Simulation summary

compound  space group  method  calculated band gap E_g [eV]  experiment
mercuric bromide  P-3m1  HSE06  2.6  HgBr2 (Cmc21): band gap 3.3 eV
Sn2PbGeS4  Pmc2_1  HSE06  1.5  -
Bi2TlKS4  P2/m  HSE06  1.1  -
Cd2OF2  P-4m2  HSE06  1.9  -
Fe12Sc2P7  Pm  r²SCAN  0.0  -
Bi3TeBr7  R3m  HSE06+D3  2.7  -
RuNiSb2  P2_1/m  r2SCAN+rVV10  0.0  -
MnSbSe2Cl  C2/m  HSE06  1.9  -
ScSBr  Cmcm  HSE06  3.2  -
Y2CuAl  Fm-3m  r²SCAN  0.0  -
Pb2ZrTiO6  P4mm  G0W0 with spin-orbit coupling  3.6  -
CaCs2Te2  Ibam  r2SCAN+rVV10  2.7  -
potassium graphite  P6/mmm  PBEsol  0.0  KC8 (Fddd): band gap 0 eV (a metal, no gap)
CaSn(BO3)2  R-3  HSE06  5.9  -
WTaTlO6  Imma  r²SCAN  3.3  -
Ca3GeBr2  Immm  HSE06  0.6  -
Ca2OF2  P-3m1  HSE06  6.3  -
CuBe2GaSe4  I-4  HSE06  2.5  -
Na6Nb3SbO28P6  P1  r²SCAN  2.9  -
PbCs2P2  Ibam  r²SCAN  1.1  -
TlGaS2O8  P-3  HSE06  6.2  -
fergusonite yttrium niobate  C2/c  HSE06  5.3  optical gap 4.4 eV (luminescence excitation spectrum)
ThBi2Te  Cmcm  rev-vdW-DF2  0.0  -
InTeCl  Pnnm  G0W0 with spin-orbit coupling  2.8  -